Calculated properties

compound & symmetry & case & theory & result & measured \\
\hline
InGaSe2 & Pmm2 & Pb substituting for Ga (site 2 of 2), 1 in 8 & r2SCAN+D3(BJ) & lattice constant a 3.937 Å; lattice constant b 16.59 Å; lattice constant c 6.780 Å; mean distance from the doped site to its 4 nearest neighbours 2.800 Å; change in volume per atom 1.721 % & - \\
Ga$_2$In$_3$AsSb$_4$ & Imm2 & - & r²SCAN & lattice constant a 4.454 Å; lattice constant b 4.455 Å; lattice constant c 31.52 Å; density 5.554 g/cm³; mean distance to the nearest neighbour 2.702 Å; shortest distance between two atoms 2.676 Å & - \\
Y$_8$AsP$_3$Te$_4$ & R$\bar{3}$m & scandium on the yttrium site (ScY) (next to 1 As, 2 P and 3 Te), site fraction 1/16 & r²SCAN & lattice constant a 8.259 Å; lattice constant c 21.11 Å; mean distance from the doped site to its 6 nearest neighbours 2.911 Å; change in volume per atom -0.899 % & - \\
In$_2$Sc$_3$Mg & P$\bar{3}$m1 & - & r²SCAN & lattice constant a 5.013 Å; lattice constant c 12.31 Å; density 4.819 g/cm³; mean distance to the nearest neighbour 3.030 Å; shortest distance between two atoms 2.990 Å & - \\
Al$_2$Ag$_3$La & P6/mmm & - & r²SCAN & lattice constant a 5.742 Å; lattice constant c 4.252 Å & a = 5.565, c = 4.521 Å (diffraction) \\
CdI2-type vanadium ditelluride & - & tantalum on the vanadium site (Ta$_\text{V}$), site fraction 1/9 & r2SCAN+D3(BJ) & lattice constant a 3.723 Å; lattice constant c 6.472 Å; mean distance from the doped site to its 6 nearest neighbours 2.768 Å; change in volume per atom 1.050 % & - \\
tetragonal lanthanum vanadate & - & iridium on the vanadium site (Ir$_\text{V}$), site fraction 1/6 & r²SCAN & lattice constant a 7.475 Å; lattice constant c 6.609 Å; mean distance from the doped site to its 4 nearest neighbours 1.855 Å; change in volume per atom 1.272 % & - \\
MgY2Rh4P3 & C222 & Zr substituting for Y, 1 in 6 & r²SCAN & lattice constant a 5.507 Å; lattice constant b 5.508 Å; lattice constant c 10.71 Å; mean distance from the doped site to its 16 nearest neighbours 3.124 Å; change in volume per atom -0.850 % & - \\
Fe$_2$NbTi$_3$ & P4/mmm & - & r²SCAN & lattice constant a 2.952 Å; lattice constant c 9.860 Å; density 6.731 g/cm³; mean distance to the nearest neighbour 2.599 Å; shortest distance between two atoms 2.534 Å & - \\
SnAg$_2$CaS$_4$ & I$\bar{4}$2m & phosphorus on the sulfur site (PS), site fraction 1/16 & r²SCAN & lattice constant a 6.160 Å; lattice constant c 10.78 Å; mean distance from the doped site to its 4 nearest neighbours 2.545 Å; change in volume per atom -0.243 % & - \\
lead metastannate & R$\bar{3}$ & bismuth on the tin site (BiSn), site fraction 1/8 & r²SCAN & lattice constant a 5.481 Å; lattice constant c 20.15 Å; mean distance from the doped site to its 6 nearest neighbours 2.225 Å; change in volume per atom 0.436 % & - \\
Mg2HgZnTe4 & P-4m2 & Ga substituting for Zn, 1 in 4 & r²SCAN & lattice constant a 4.577 Å; lattice constant c 12.71 Å; mean distance from the doped site to its 4 nearest neighbours 2.792 Å; change in volume per atom 1.084 % & - \\
Hf$_3$Si$_2$ & P4/mbm & ruthenium on the hafnium site (RuHf) (4-fold site), site fraction 1/24 & r²SCAN & lattice constant a 6.925 Å; lattice constant c 3.689 Å; mean distance from the doped site to its 4 nearest neighbours 2.668 Å; change in volume per atom -1.379 % & - \\
AgScTe$_2$ & P$\bar{3}$m1 & - & HSE & lattice constant a 4.203 Å; lattice constant c 6.934 Å; density 6.386 g/cm³; mean distance to the nearest neighbour 2.962 Å; shortest distance between two atoms 2.942 Å & - \\
GaBP$_2$ & Pmc2$_1$ & mercury on the gallium site (HgGa), site fraction 1/8 & r²SCAN & lattice constant a 3.435 Å; lattice constant b 6.251 Å; lattice constant c 5.865 Å; mean distance from the doped site to its 4 nearest neighbours 2.451 Å; change in volume per atom 0.851 % & - \\
Al$_4$GeSiO$_{10}$ & Amm2 & nitrogen on the oxygen site (NO) (site 4 of 6), site fraction 1/30 & HSE & lattice constant a 9.297 Å; lattice constant b 3.538 Å; lattice constant c 9.296 Å; mean distance from the doped site to its 3 nearest neighbours 1.857 Å; change in volume per atom 0.711 % & - \\